Simulation summary

Crystal  Symmetry  measured  Method  Mean atomic volume [Å³ per atom]
TlFeF6  R-3  -  r²SCAN+U  13.9
LiTi2Tc  P4/mmm  -  DFT-r2SCAN  16.1
Sr(OH)F  P-421m  -  r²SCAN+rVV10  12.7
RuIrBr6  P-31m  -  r²SCAN+rVV10  26.9
Ba3VN3  P63/m  -  DFT-r2SCAN  24.6
KMnGa2As  P4/mmm  -  DFT-r2SCAN  21.9
C12N8S2  C2/m  -  r²SCAN+D4  14.1
dicobalt arsenide (Co2As)  P-62m  -  DFT-r2SCAN  12.1
LuMn4P2  P42/mnm  -  DFT-r2SCAN  14.0
zinc-blende ZnS  F-43m  volume 20.51 Å³/atom (diffraction)  DFT-PBE  20.2
BiMg2AlO6  R3  -  DFT-r2SCAN  10.6
Sc3CNF2  R3m  -  r²SCAN+rVV10  12.1
Rb3Au3Sb2  R-3m  volume 32.49 Å³/atom (diffraction)  DFT-r2SCAN  33.6
Be2MnF6  C2  -  r²SCAN+U  12.6
MoIrSi  Pnma  -  DFT-r2SCAN  14.2
CsHgSF  P-1  -  DFT-HSE06  33.3
AgAsH4S4  C2  -  DFT-r2SCAN  18.3
CuMnO2  C2/m  volume 11.38 Å³/atom (diffraction)  r²SCAN+U+rVV10  11.4
distrontium silicate (Sr2SiO4)  I4/mmm  -  DFT-PBE  12.3
TlTiF5  Imma  -  DFT-r2SCAN  16.2
Mg2Ni3GaO8  Imm2  -  DFT-r2SCAN  9.8
NaInTe2  I-42d  NaInTe2 (I4/mcm): volume 31.53 Å³/atom (diffraction)  r²SCAN+rVV10  37.2
SrRhPt  Imma  -  DFT-r2SCAN  19.3
Ca5B3CN5  I4mm  -  r²SCAN+rVV10  14.2